Computed values

According to PET-MAD-S 1.6 (machine-learned potential), Ti3Nb2Al3 (#193) (-1.5% biaxial strain in the (10-10) plane) has a volume of 17.1 Å3/atom.
According to DFT (PBEsol), SrBaTi2O6 (#123) (-2% biaxial strain in the (001) plane) has a mean in-plane stress (negative in compression) of -8.330 GPa.
According to PW91, ordered EuS0.5Te0.5 (#123) has a mean carrier speed at the Fermi energy of 1.322 10⁵ m/s and a largest local spin magnetic moment μ_spin of 6.811 Bohr magnetons.
At the SevenNet-l3i5 (machine-learned potential) level, ordered In0.5Ga0.5Te (#140) (at 4 GPa, started as I4/mcm) shows a volume of 27.4 Å3/atom.
According to optB88-vdW, Ba3Sn2O7 (I4/mmm) has a ΔE_f of -2.61 eV/atom.
At the DFT (PBE) level, Ba3HfZr2O9 (#123) shows a CBM effective mass of 0.51 m_e.
According to PET-OMat-S (machine-learned potential), Ga2ScInO6 (#146) (-3% biaxial strain in the (0001) plane) has a volume of 10.9 Å3/atom.
At the PET-OMat-S (machine-learned potential) level, Pb3S2Se (#139) (+1% biaxial strain in the (001) plane) shows a softest optical mode frequency at q = 0 (negative if unstable) of -46.49 cm^-1.
According to DFT (PBEsol), TaWAl4 (#65) has a DOS within ~0.2 eV of E_F of 0.818 states/eV per atom.
According to PBE+U, Mn6FeO8 (C2/m) has a ΔE_f of -1.68 eV/atom.
At the DFT (PBEsol) level, SiWO5 (#51) shows a ΔE_f of -2.16 eV/atom.
In experiments on LaNbO4 (C2/c), the band gap is 4.35 eV (monoclinic fergusonite, powder, UV-vis diffuse reflectance). According to HSE06@PBE, fergusonite lanthanum niobate has a computed E_g (direct) of 5.785 eV.